Computed values

| Compound | Space group | Case | Functional | Remark | Result | measured |
|---|---|---|---|---|---|---|
| BaVGe2O7 | Cmcm | - | PBE+U | - | a-axis lattice constant 5.577 Å; unit-cell edge length b 16.08 Å; length of lattice vector c 7.410 Å | - |
| W3MoS8 | P-6m2 | +1.2% uniaxial strain along [0001] | PBE+D3(BJ) | - | a-axis lattice constant 3.152 Å; length of lattice vector c 24.52 Å; crystal density 7.115 g/cc; mean NN distance 2.406 Å; shortest W–X distance (X in the first shell) 2.408 Å; longest W–X distance (X = first-shell neighbor) 2.408 Å | - |
| Ga2CS | P3m1, no. 156 | +2% biaxial strain parallel to (0001) | PBE | doubtful | a-axis lattice constant 3.607 Å; mean NN distance 2.123 Å; shortest S–X distance (X in the first shell) 2.394 Å; longest S–X distance (X = first-shell neighbor) 2.394 Å | - |
| GaIn3N4 | Pm, no. 6 | +1.5% biaxial strain parallel to (001) | PBE | - | a-axis lattice constant 5.743 Å; unit-cell edge length b 3.536 Å; length of lattice vector c 5.994 Å; crystal density 6.415 g/cc; mean NN distance 2.087 Å; shortest N–X distance (X in the first shell) 1.987 Å | - |
| Sn5Pb5S6Te4 | Cm, no. 8 | -2.4% biaxial strain parallel to (100) | PBEsol | - | a-axis lattice constant 30.87 Å; unit-cell edge length b 4.170 Å; length of lattice vector c 8.428 Å; crystal density 7.204 g/cc; mean NN distance 2.857 Å; shortest Te–X distance (X in the first shell) 2.982 Å | - |
| AuPd | R-3m, no. 166 | +2.25% biaxial strain parallel to (0001) | PBEsol | - | a-axis lattice constant 2.881 Å; length of lattice vector c 13.43 Å; crystal density 15.66 g/cc; mean NN distance 2.788 Å; shortest Au–X distance (X in the first shell) 2.788 Å; longest Au–X distance (X = first-shell neighbor) 2.881 Å | - |
| GaAl3O6 | R-3 | - | PBE | - | a-axis lattice constant 4.872 Å; length of lattice vector c 26.52 Å; crystal density 4.508 g/cc; mean NN distance 1.883 Å; shortest Al–X distance (X in the first shell) 1.876 Å; longest Al–X distance (X = first-shell neighbor) 2.027 Å | - |
| CdI2-type stannic selenide | - | -3% biaxial strain parallel to (0001) | PBE+D3(BJ) | - | a-axis lattice constant 3.726 Å; length of lattice vector c 6.187 Å; crystal density 6.174 g/cc; mean NN distance 2.700 Å; shortest Se–X distance (X in the first shell) 2.700 Å; longest Se–X distance (X = first-shell neighbor) 2.700 Å | unstrained SnSe2 (P-3m1): a = 3.81, c = 6.14 Å (single crystal); unstrained SnSe2 (trigonal, P-3m1): density 6.01 g/cm³ |
| AlB2-type TiB2 | P6/mmm | - | PBE | - | a-axis lattice constant 3.033 Å; length of lattice vector c 3.224 Å; crystal density 4.492 g/cc; mean NN distance 1.961 Å; shortest Ti–X distance (X in the first shell) 2.380 Å; longest Ti–X distance (X = first-shell neighbor) 2.380 Å | a = 3.03, c = 3.21 Å (AlB2 type), density 4.5 g/cm³ (hexagonal, hP3) |
| SnSiO4 | C2, no. 5 | external pressure of 1.5 GPa | PBE | - | a-axis lattice constant 5.146 Å; unit-cell edge length b 9.314 Å; length of lattice vector c 8.702 Å; crystal density 3.357 g/cc; mean NN distance 1.705 Å; shortest Si–X distance (X in the first shell) 1.619 Å | - |
| Sr3ReH7 | P63/mmc | -1.5% uniaxial strain along [0001] | PBEsol | - | a-axis lattice constant 5.452 Å; length of lattice vector c 12.70 Å; crystal density 4.633 g/cc; mean NN distance 2.022 Å; shortest H–X distance (X in the first shell) 1.791 Å; longest H–X distance (X = first-shell neighbor) 2.381 Å | - |
| vanadium(IV) selenide (VSe2) | P-3m1, no. 164 | +1.5% biaxial strain parallel to (0001) | PBE+D3(BJ) | - | a-axis lattice constant 3.342 Å; length of lattice vector c 5.913 Å; crystal density 6.064 g/cc; mean NN distance 2.478 Å; shortest Se–X distance (X in the first shell) 2.478 Å; longest Se–X distance (X = first-shell neighbor) 2.478 Å | unstrained VSe2 (octahedral coordination, P-3m1): a = 3.359, c = 6.108 Å |
| Hg2Cd2SeTe3 | Cm, no. 8 | - | PBE | - | a-axis lattice constant 17.12 Å; unit-cell edge length b 4.622 Å; length of lattice vector c 7.998 Å; crystal density 6.457 g/cc; mean NN distance 2.791 Å; lattice parameter β (conventional cell) 117.9 ° | - |
| 1T-MnLi2O2 | - | under uniaxial strain of +0.5% in the [0001] direction | PBEsol | - | a-axis lattice constant 3.165 Å; length of lattice vector c 5.260 Å; crystal density 3.669 g/cc; mean NN distance 1.996 Å; shortest Li–X distance (X in the first shell) 1.936 Å; longest Li–X distance (X = first-shell neighbor) 2.044 Å | unstrained MnLi2O2 (P-3m1): a = 3.195, c = 5.303 Å (diffraction) |
| Li3GdCl6 | C2/c | - | PBE+U | - | a-axis lattice constant 6.624 Å; unit-cell edge length b 11.43 Å; length of lattice vector c 12.43 Å; lattice parameter β (conventional cell) 99.40 ° | - |
| hcp Zn | P63/mmc | +2% uniaxial strain along [0001] | PBEsol | - | a-axis lattice constant 2.605 Å; length of lattice vector c 4.893 Å; crystal density 7.552 g/cc; mean NN distance 2.605 Å; shortest Zn–X distance (X in the first shell) 2.605 Å; longest Zn–X distance (X = first-shell neighbor) 2.872 Å | unstrained Zn (P63/mmc): a = 2.665, c = 4.947 Å (293 K); unstrained Zn (hexagonal close-packed, P63/mmc): density 7.14 g/cm³ |